{"formula": "Al2C", "sg": "P-3m1, no. 164", "xc": "GGA-PBEsol", "volume [Å³/atom]": 14.1}
{"formula": "Pd9In2Sn", "sg": "P-3m1", "xc": "DFT-LDA", "remark": "doubtful: it includes the strain energy of another functional's geometry", "energy of mixing from Pd3Sn and Pd3In in the Pm-3m structure [meV/atom]": 1.182}
{"formula": "half-Heusler CdNaAs", "xc": "LC-ωPBE", "calculated smallest direct gap [eV]": 4.478}
{"formula": "Fe2LaC2", "sg": "I4/mmm, no. 139", "case": "+3% (001) biaxial strain", "xc": "GGA-PBEsol", "density of states within about 0.2 eV of the Fermi level [states/eV per atom]": 0.578, "energy relative to the unstrained cell [meV/atom]": 17.40, "mean in-plane stress, positive in tension [GPa]": 8.232}
{"formula": "Mg2CdZn3Te6", "sg": "P3m1", "xc": "GGA-PBEsol", "remark": "doubtful", "mean electronic relative permittivity": 7.770, "long-wavelength refractive index (mean over directions)": 2.788}
{"formula": "L21 GaCo2Fe", "case": "+0.75% uniaxial strain parallel to [111]", "xc": "rSCAN", "net magnetic moment [μB/atom]": 1.29, "observed": "unstrained GaCo2Fe (Fm-3m): saturation moment per atom = 1.292 μB"}
{"formula": "VMoTaO6", "sg": "P42nm", "xc": "GGA-PBEsol", "remark": "not the ground state", "net magnetic moment [μB/atom]": 0.44}
{"formula": "Mg4CdSSe4", "sg": "Imm2, no. 44", "xc": "GGA-PBEsol", "density [g/cm³]": 3.593, "mean distance to the nearest neighbour [Å]": 2.543, "lattice constant a [Å]": 4.192, "lattice constant b [Å]": 4.193, "lattice constant c [Å]": 29.32, "mean distance from the Mg site to its 4 nearest neighbours [Å]": 2.543}
{"formula": "Sn2AlPtBa", "sg": "Imm2, no. 44", "xc": "GGA-PBEsol", "volume [Å³/atom]": 24.7}
{"formula": "Rb2AuCuSe2", "sg": "C2/m", "case": "+1% uniaxial strain along [001]", "xc": "r2SCAN meta-GGA", "volume [Å³/atom]": 34.5}
{"formula": "Na2LiPSe4", "sg": "I-4", "xc": "r2SCAN meta-GGA", "static dielectric constant": 14.0}
{"formula": "In2ZnCu2Se5", "sg": "Cm, no. 8", "xc": "GGA-PBEsol", "lowest optical phonon at the zone centre (negative if imaginary) [cm⁻¹]": 41.38}
{"formula": "SnZn3Ba2", "sg": "Pmm2, no. 25", "xc": "rSCAN", "density of states within about 0.2 eV of the Fermi level [states/eV per atom]": 0.604}
{"formula": "Cd2SiS4", "sg": "I-42m, no. 121", "case": "in the unit cell of Hg2SiS4", "xc": "r2SCAN meta-GGA", "static dielectric constant": 8.6}
{"formula": "HfSiC2", "sg": "Cm", "xc": "GGA-PBEsol", "volume [Å³/atom]": 12.8}
{"formula": "D03 NdMg3", "xc": "r2SCAN meta-GGA", "volume [Å³/atom]": 26.3, "observed": "volume = 25.23 Å³/atom (diffraction)"}